First-principles data

We ran r2SCAN meta-GGA on hexagonal diamond (carbon) and found that its calculated bandgap energy is 3.58 eV. In experiments on C (diamond, Fd-3m), the band gap is 5.48 eV (0 K). We ran DFT-LDA on Ba2YInSe5 (Cmc21) (-0.5% biaxial strain in the (001) plane) and found that its harmonic mean of the directional hole effective masses is 0.441 m0. When SnHfSi2Se8 (Pmmm) is calculated with r2SCAN meta-GGA, the DOS near E$_{F}$ (about ±0.4 eV) is 0.251 states/eV per atom. We ran r2SCAN meta-GGA on orthorhombic ordered Ge$_{0.125}$Si$_{0.875}$ (Pmm2) and found that its Voigt–Reuss–Hill shear modulus is 67.43 GPa, its isotropic Young's modulus in the Voigt–Reuss–Hill (VRH) scheme is 163.3 GPa, its isotropic Poisson ratio (VRH) is 0.211, its Vickers hardness H$_{V}$ from an empirical formula is 10.18 GPa and its longitudinal wave velocity of the polycrystalline aggregate is 8.203 km s⁻¹. When rhombohedral Al$_{2}$BiP (R3m) is calculated with DFT (PBE) (remark: doubtful), the DOS near E$_{F}$ (about ±0.2 eV) is 0.045 states/eV per atom. When ZrTi2V2N5 (Immm) (+0.5% biaxial strain in the (001) plane) is calculated with DFT (PBE), the longest Ti–neighbour distance in the first coordination sphere is 2.221 angstrom and the ε$_{zz}$ (z normal to the (001) plane) is -0.336 %. When SbGa3P3As (Cm) is calculated with optB88-vdW, the DOS near E$_{F}$ (about ±0.2 eV) is 0.080 states/eV per atom. When orthorhombic BaHfInSn$_{2}$ (Cmmm) is calculated with DFT (PBE), the DOS near E$_{F}$ (about ±0.2 eV) is 0.657 states/eV per atom. When tetragonal Ba$_{2}$O$_{6}$TaZr (P4/mmm) (+1% uniaxial strain along [100]) is calculated with MACE-MPA-0 (machine-learned potential), the volume is 14.8 A^3/atom. When orthorhombic AgCu$_{3}$Ni$_{2}$Sn$_{2}$ (Pmm2) (-0.75% uniaxial strain along [100]) is calculated with vdW-DF-C09, the DOS near E$_{F}$ (about ±0.2 eV) is 0.457 states/eV per atom. When a sheet of SSeW (+1.5% biaxial strain in its plane) is calculated with DFT (PBE), the calculated min. direct gap is 1.516 eV. When tetragonal ordered Mg$_{0.2}$Zn$_{0.8}$O (I-4m2) (-3% biaxial strain in the (100) plane) is calculated with rigid-ion Morse (force field), the energy relative to the unstrained structure is 13.33 meV/atom and the mean in-plane stress σ$_{∥}$ (positive = tensile) is -5.814 GPa. When CuCdS2 (P-4m2) is calculated with r2SCAN meta-GGA (remark: doubtful: it includes the strain energy of another functional's geometry), the heat of formation is -0.45 eV atom⁻¹. We ran LAK on Sr2HfNbO6 (#123) and found that its DOS near E$_{F}$ (about ±0.2 eV) is 0.262 states/eV per atom. We ran HSE06 hybrid DFT on orthorhombic ordered Mg$_{0.25}$Zn$_{0.75}$O (Pmm2) (-0.8% uniaxial strain along [100]) and found that its calculated bandgap energy is 2.82 eV. When Mg0.25Zn0.75O (alloy, wurtzite, P63mc) is measured, the band gap is 3.8 eV (film, 300 K, optical absorption). When cubic AlCuGa (F-43m) is calculated with r2SCAN meta-GGA, the elastic stiffness constant C$_{44}$ is 62.88 GPa, the isotropic Poisson ratio (VRH) is 0.288, the longitudinal wave velocity of the polycrystalline aggregate is 5.534 km s⁻¹, the aggregate shear-wave velocity V$_{S}$ is 3.022 km s⁻¹ and the Debye temperature from elastic constants is 400.8 K. We ran DFT (PBE) on tetragonal O$_{4}$TiV (I-4m2) (-2% biaxial strain in the (110) plane) and found that its ε$_{zz}$ (z normal to the (110) plane) is 2.105 %. When orthorhombic F$_{2}$MoO$_{4}$Sn (Pmmm) is calculated with DFT (PBE), the heat of formation is -1.84 eV atom⁻¹. We ran DFT (PBEsol) on scheelite strontium tungsten oxide (+1.2% uniaxial strain along [001]) and found that its a-axis length is 5.404 angstrom, its c is 11.98 angstrom, its ρ is 6.367 g/cm³, its mean NN distance is 1.927 angstrom, its minimum first-shell coordination distance d$_{min}$ of W is 1.798 angstrom and its longest W–neighbour distance in the first coordination sphere is 1.798 angstrom. In experiments on unstrained SrWO4 (scheelite, I41/a), the density is 6.35 g/cm³ (calculated from X-ray cell). In experiments on unstrained SrWO4 (tetragonal, I41/a), a = 5.4 Å. We ran TPSS on monoclinic GeNb$_{2}$Si$_{3}$Ta$_{2}$ (Pm) (+1.5% biaxial strain in the (001) plane) and found that its DOS near E$_{F}$ (about ±0.2 eV) is 0.444 states/eV per atom. We ran r2SCAN meta-GGA on ZrSnC2 (P-4m2) and found that its harmonic mean of the directional hole effective masses is 0.542 m0. We ran DFT (PBE) on monoclinic NbO$_{8}$ScSr$_{4}$ (C2/m) and found that its calculated bandgap energy is 2.40 eV. We ran r2SCAN meta-GGA on monoclinic Co$_{3}$GeNiSi$_{3}$ (Pm) and found that its DOS near E$_{F}$ (about ±0.2 eV) is 0.329 states/eV per atom. When rhombohedral HfNi$_{2}$Sn$_{2}$Zr (R3m) (+1.5% biaxial strain in the (11-20) plane) is calculated with DFT (PBE), the energy relative to the unstrained structure is 6.189 meV/atom and the mean in-plane stress σ$_{∥}$ (positive = tensile) is 3.429 GPa.